β-ZrNCl (0001) surface by r²SCAN+D4 => valence band maximum below the vacuum level 6.88 eV
Sc5S2 (scandium sulfide) (C2/c, monoclinic), (310) facet by r²SCAN+rVV10 => vacuum work function 3.21 eV
Na3AgSe2 (sodium silver selenide) (Ibam, orthorhombic) by r²SCAN => theoretical density 3.78 g/cm3, E_compound − E_competing phases 43 meV per atom, E_coh per atom 2.82 eV/atom
CaNd2Te4 (I-42d) by HSE06 (remark: 4f levels left out) => theoretical min. direct gap 1.73 eV, theoretical band-gap energy (incl. SOC) 1.43 eV
La3BiCu2O8 (lanthanum bismuth copper oxide) (Amm2, orthorhombic) by r²SCAN => shear modulus μ 59 GPa, Young's modulus E 154 GPa
Y36Ir12CO11 (P2/m, monoclinic), spin polarisation off by r²SCAN => cell volume per atom 20.4 Å^3/atom
ZnAl2O4 spinel (Fd-3m) by HSE06 => theoretical min. direct gap 6.05 eV
Cs2CaCl4 (cesium calcium chloride) (I4/mmm, tetragonal) by r²SCAN+rVV10 => shear modulus μ 9 GPa, Young's modulus E 24 GPa
CuMg2AlSe4 (copper magnesium aluminum selenide) (I-4, tetragonal) by HSE06 => theoretical min. direct gap 2.70 eV, theoretical band-gap energy (incl. SOC) 2.63 eV
CdIn2SnN4 (cadmium indium tin nitride) (I-42m, tetragonal) by r²SCAN => net magnetization 0.00 μ_B/atom
Ru-Ir compound Ru3Ir (P63/mmc, hexagonal), (20-21) facet by r²SCAN => surface energy σ 3.13 J/m2
BiCoO(AsO4) (P-1, triclinic), neutral point defect V_O by r²SCAN+U => vacancy-induced change in total magnetic moment 0.00 Bohr magnetons
forsterite (Mg2SiO4), ion: H, by: interstitial, directions: 3 by a learned potential (on structures that it relaxed and DFT didn't) => MLIP hydrogen interstitial migration energy for three-dimensional diffusion 1.142 eV
Ti2ZnN (titanium zinc nitride) (Cmcm, orthorhombic), neutral point defect V_Zn, Zn-rich by r²SCAN => formation energy E_f 2.22 eV
NbPtTe5 (niobium platinum telluride) (Cmcm, orthorhombic), (010) facet by r²SCAN+rVV10 => surface energy σ 0.18 J/m2
Sr2La2CoFeO8 (Amm2, orthorhombic) by r²SCAN => fractional area of the dominant set of symmetry-equivalent faces on the Wulff polyhedron 33 %
AgBS2 (I-42d) by r²SCAN => E_form -0.33 eV/atom
cubic perovskite BaNbO3 (Pm-3m, cubic), neutral point defect V_O by r²SCAN with the RPA's correction => oxygen vacancy energy E_vac with the random-phase approximation (RPA) correction 6.70 eV
Ni7Ge4 (nickel germanide) (Cmcm, orthorhombic), (150) facet, spin polarisation off by r²SCAN => vacuum work function 4.85 eV
Hf2C (P-3m1), (0001) surface by RPA, on RPBE's structures => E_ads^RPA(CO) -2.44 eV
PtZn15Sn16Sb32 (platinum zinc tin antimonide) (P-4, tetragonal) by HSEsol => theoretical band gap 0.00 eV
Fe-Ti-Ga compound Fe2TiGa (Fm-3m, cubic), (210) facet by r²SCAN (remark: perhaps lowered by a distortion) => surface energy σ 1.86 J/m2
CeRuAsN (P4/nmm, tetragonal) by r²SCAN => elongation ratio of the Wulff shape 1, ECS flatness 1.57, fractional area of the dominant set of symmetry-equivalent faces on the Wulff polyhedron 31 %, surface energy weighted by Wulff facet area fractions 1.34 J/m2, 5 nm particle formation energy -0.984 eV/atom, sphericity of the equilibrium crystal shape 0.92
Sr2CaF6 (strontium calcium fluoride) (Immm, orthorhombic) by a hybrid's calculation of manganese's light (HSE06 ΔSCF on r²SCAN+U's structure, scaled to measurement) => Mn²⁺ photoluminescence (PL) energy 2.422 eV
Co-Cu-Al compound CoCu3Al4 (P4/mmm, tetragonal) by r²SCAN => E_form -0.30 eV/atom
YZr3N4 (C2/m) by r²SCAN => surface energy of the most stable facet and termination 1.48 J/m2, electron work function for the energetically most favorable surface orientation and termination 1.86 eV
BiScSe3 (bismuth scandium selenide) (Pnma, orthorhombic), (001) facet, slab: large by the study of adsorption in HSE06 (starting from r²SCAN+rVV10's structures) => energy of adsorption of CO from the Heyd–Scuseria–Ernzerhof (HSE06) functional -0.02 eV
Rb-Na-Bi compound RbNa2Bi (Pmmn, orthorhombic), point defect Zn_i by the study of a defect (r²SCAN+rVV10, against HSE06's band edges) => defect formation enthalpy at mid-gap EF under the growth conditions most favourable to the defect 0.53 eV, ΔEf of the interstitial (EF at mid-gap, μ of the pure element) 0.47 eV
Li2PtGe2 (lithium platinum germanide) (I41/amd, tetragonal) by r²SCAN => E_form -0.53 eV/atom
TlCuZrTe3 (thallium copper zirconium telluride) (Cmcm, orthorhombic) by r²SCAN => net magnetization 0.00 μ_B/atom
CdInSbTe (Pmn21) by HSE06+D3 => theoretical min. direct gap 1.04 eV, theoretical band-gap energy (incl. SOC) 0.82 eV, theoretical density 5.92 g/cm3, E_compound − E_competing phases 20 meV per atom
RbTlS4 (rubidium thallium sulfide) (P1, triclinic) by r²SCAN+rVV10 => B0 18 GPa